## diamond cubic silicon
PW91 results
average volume per atom: 20.5 Å³ per atom
experiment: volume = 20.02 Å³/atom (diffraction)

## InAl2P3 (Imm2)
PET-MAD-S 1.6 (machine-learned potential) results
average volume per atom: 22.1 Å³ per atom